First-principles data

crystal, symmetry, system, measured, method, remark, result
Sn4AgPt3La2, P-4m2, "Bi substituting for Sn (Bi_Sn) (site 2 of 3), 1-in-16 replacement", -, DFT-r2SCAN, -, unit-cell edge length a 4.629 Å; lattice parameter c 10.84 Å; average of the 4 shortest interatomic distances from the doping site 2.771 Å; atomic volume change ΔΩ/Ω0 0.743 %
Y3Sb2Se, P-3m1, "P substituting for Se, 1 in 4", -, DFT-HSE06, -, electronic DOS in a window of about ±0.4 eV centered on the Fermi energy 0.225 states/eV per atom
Cu5Au, -, "(10-10) thin film, ~12 Å thick ({11-20} of the parent hexagonal lattice), outermost Cu replaced by Ag", -, DFT-r2SCAN, -, work function Φ 4.18 eV
Ti2Ni2GeSi, Pmc21, "(010) surface, 7.0 Å film", -, DFT-HSE06, -, work function Φ 3.99 eV
Bi4SrBaO8, Cm, -, -, r2SCAN+D3(BJ), -, calculated VBM–CBM gap 3.06 eV
Au2CaSr2(100), P4/mbm, thickness t = 12.1 Å, -, BLYP, -, electronic DOS in a window of about ±0.2 eV centered on the Fermi energy 0.555 states/eV per atom
TiZr2HfS8, P1, "Br substituting for S (Br_S) (site 8 of 8), 1-in-16 replacement", -, HSE06+D3(BJ), doubtful, calculated largest energy gap near the Fermi level 0.948 eV
PtZnLa2O6(010), P21/c, thickness t = 11.4 Å, -, rMS-RPBEl, doubtful: it includes the strain energy of another functional's geometry, specific surface energy 1.12 J/m²
Al4Ni3Co, Pmmm, "Au substituting for Ni (Au_Ni) (site 2 of 2), 1-in-12 replacement", -, DFT-HSE06, "doubtful: the cells may be in different spin or electronic states, so their differences needn't come from the stated change", electronic DOS in a window of about ±0.4 eV centered on the Fermi energy 0.270 states/eV per atom; total spin magnetic moment of the cell 6.631 Bohr magnetons
ordered Ge0.6Si0.4, I-4m2, "Al substituting for Si (Al_Si) (site 1 of 2), 1-in-20 replacement", -, DFT-r2SCAN, -, unit-cell edge length a 3.946 Å; lattice parameter c 27.88 Å; average of the 4 shortest interatomic distances from the doping site 2.450 Å; atomic volume change ΔΩ/Ω0 0.465 %
Sn2Zn3Au2, P63/mmc, "Cu substituting for Au (Cu_Au) (11-fold site), 1-in-12 replacement", -, HSE03, -, electronic DOS in a window of about ±0.4 eV centered on the Fermi energy 0.304 states/eV per atom
TiTl2LiCl6(10-10), P-3m1, thickness t = 17.8 Å, -, DFT-PBEsol, -, electronic DOS in a window of about ±0.2 eV centered on the Fermi energy 0.607 states/eV per atom; near-EF spin polarization 100 %; highest spin moment of any atom 0.825 Bohr magnetons
Sc8C3O, R-3m, "Ta substituting for Sc (next to 3 C), 1 in 16", -, r2SCAN+SOC, doubtful: it includes the strain energy of another functional's geometry, substitution energy E_sub 0.10 eV
BSF, P21/m, "neutral B vacancy, 24-atom cell", -, HSE06+D3, "doubtful: a hybrid seldom loses a moment, so this one has probably kept a false state from its start", calculated largest energy gap near the Fermi level 3.005 eV; calculated HOMO-LUMO gap 0.000 eV; total spin magnetic moment of the cell 0.000 Bohr magnetons; highest spin moment of any atom 0.000 Bohr magnetons
ReBe2, -, "(10-10) thin film, thickness ~11 Å, Hf replacing the outermost Be atoms", -, DFT-PBEsol, -, electronic DOS in a window of about ±0.2 eV centered on the Fermi energy 0.497 states/eV per atom
Zr3S4Se2, P-3m1, "neutral missing Zr atom (v_Zr) (next to 6 S), supercell size: 36 atoms, reference: pure elements", -, rVV10, doubtful, formation energy E_f 8.62 eV
Sn2Fe2Ag4Se7S, Pm, -, -, DFT-HSE06, not the ground state, highest spin moment of any atom 3.459 Bohr magnetons
InCd2CuSe4(010), Cm, thickness t = 8.4 Å, "bulk InCd2CuSe4 (alloy, F-43m): band gap = 1.05 eV", DFT-HSE06, -, calculated minimum vertical band gap 1.708 eV
AuNiPdTi, I-4m2, -, -, DFT-HSE06, -, calculated VBM–CBM gap 0.00 eV
ZnPt2Si2, C2/m, -, -, DFT-r2SCAN, doubtful: it includes the strain energy of another functional's geometry, formation enthalpy -0.54 eV/atom
Co3Ru2, -, "(100) thin film, film thickness ~11 Å, {211}-oriented with respect to the parent cubic axes, Ag in place of the outermost Ru", -, DFT-r2SCAN, doubtful, work function Φ 4.56 eV
Zn2RbBO3Br2, R32, "Hg substituting for Zn (Hg_Zn), 1-in-8 replacement", -, DFT-r2SCAN, -, substitution energy E_sub 2.76 eV
ZnPd2PtSc4, R-3m, "Ta substituting for Sc (Ta_Sc) (14-fold site), 1-in-16 replacement", -, DFT-r2SCAN, -, electronic DOS in a window of about ±0.4 eV centered on the Fermi energy 0.681 states/eV per atom
Ga5HfMg2(100), I4/mmm, thickness t = 10.0 Å, -, DFT-r2SCAN, -, mean nearest-neighbour (NN) spacing 2.850 Å; film thickness t from the outermost nuclear positions 8.810 Å; separation of the closest pair of atoms 2.746 Å
Ti2NbAl5, I4/mmm, "(100) surface, 9.8 Å film", -, BEEF-vdW, doubtful: it includes the strain energy of another functional's geometry, specific surface energy 1.79 J/m²
KZnSb, P-6m2, -, KZnSb (P63/mmc): volume = 31.24 Å³/atom (diffraction), r2SCAN+SOC, -, volume per atom 31.5 Å³ per atom
Cs2BeO2, C2/m, "neutral O vacancy (next to 2 Be), 30-atom cell", -, DD-r2SCANH, -, calculated largest energy gap near the Fermi level 2.792 eV; calculated HOMO-LUMO gap 2.656 eV
Sn3TaS2Se6, P3m1, "neutral S on the Se site (S_Se) (site 5 of 6), supercell size: 36 atoms, reference: pure elements", -, rVV10, -, formation energy E_f -0.35 eV
ordered Sn0.5Si3.5C, Cm, "neutral missing C atom (v_C) (next to 2 Si), 30 atoms/cell", -, DFT-r2SCAN, -, largest host-atom relaxation distance 0.294 Å
B2 iron monoaluminide, -, "Nb substituting for Al (Nb_Al), 1-in-16 replacement", -, DFT-PBEsol, -, substitution energy E_sub -0.26 eV
Al3Ru6Nb2Ti, C2/m, -, -, HSEsol, -, electronic DOS in a window of about ±0.4 eV centered on the Fermi energy 0.349 states/eV per atom
LaAuAl5Ga, P4mm, -, -, DFT (LDA), doubtful: it includes the strain energy of another functional's geometry, formation energy referenced to the P4/mmm phases of LaAuGa6 and LaAuAl6 -59.48 meV/atom